YbMg2Bi2 (P-3m1): theory against experiment

Mean speed of sound
- expt.: 1.995 km/s (polycrystal, 95% dense, 295 K, sing-around ultrasonic)
- calculated, r2SCAN+rVV10: 2.15 km/s

Bulk modulus
- expt.: 37.6 GPa (synchrotron XRD in a diamond anvil cell)
- expt.: 38 GPa (resonant ultrasound spectroscopy)
- calculated, r2SCAN+rVV10: 42 GPa
- calculated, DFT (r2SCAN): 40 GPa

Lattice constant c
- expt.: 7.645 Å (173 K, diffraction)
- expt.: 7.665 Å (CaAl2Si2 type, trigonal, 300 K, neutron powder diffraction)
- calculated, DFT (PBE): 7.652 Å